According to r²SCAN, EuAgSeF (space group P4/nmm) (+3% uniaxial strain along [110]) has a volume of 19.9 Å³ per atom. When unstrained EuAgSeF (P4/nmm) is measured, the volume is 19.89 Å³/atom (293 K, diffraction).
At the PET-OMat-S (machine-learned potential) level, MgAu2O4 (space group I41/a) shows a volume of 12.3 Å³ per atom.